r²SCAN predicts that KPtSn₂ (space group Cmcm) has a calculated E_gap of 0.0 eV.
r2SCAN+rVV10 gives the (120) surface plane of Al₂GeMgN₄ (space group Pmn2₁) a γ_surf of 2.3 J m⁻².
Experiment gives BaAl2O(BO3)2 (R32) an electronic permittivity of 2.46 (in the basal plane, square of the refractive index at the longest measured wavelength). r²SCAN predicts that BaAl2O(BO3)2 (space group R32) has a clamped-ion permittivity ε∞ computed with the r2SCAN functional of 2.40.
r²SCAN gives Ag₁₃Au₃ (space group Amm2) a calculated E_gap of 0.0 eV.
HSE predicts that Al₂₄FeGa₇N₃₂ (space group Cm) has a calculated E_gap of 3.8 eV.
r²SCAN predicts that the (0001) surface of Sr2Rh3Cu (space group R-3m) has a γ_surf of 1.0 J m⁻².
r²SCAN predicts that Al₈As₇Bi (space group F4̄3m) has a formation energy from the elements of -0.5 eV/atom.
r²SCAN predicts that MgCu5Ga7 (space group Imm2) has a cell volume per atom of 15 Å³/atom.
band alignment in G0W0 (on r2SCAN's bands) gives the (021) surface plane of AgInS₅Zn₃ (space group P1) (remark: a learned potential puts a cut that couldn't be used 0.09 J/m² lower) a G0W0 ionization potential of 7.06 eV and an EA (G0W0, most stable surface) of 4.42 eV.
r²SCAN gives the (011̄1) surface plane of TiW₂ (space group P3̄m1) a non-dissociative H₂O adsorption energy with the r2SCAN functional of -0.84 eV.
RPBE gives the (010) surface plane of IrYZn₂ (space group Cmcm) an adsorption energy of intact N₂ (RPBE) of -0.21 eV.
r2SCAN+rVV10 gives Ca₉O₂Sn₃ (space group P3̄m1) a magnetization M of 0.0 Bohr magnetons per atom.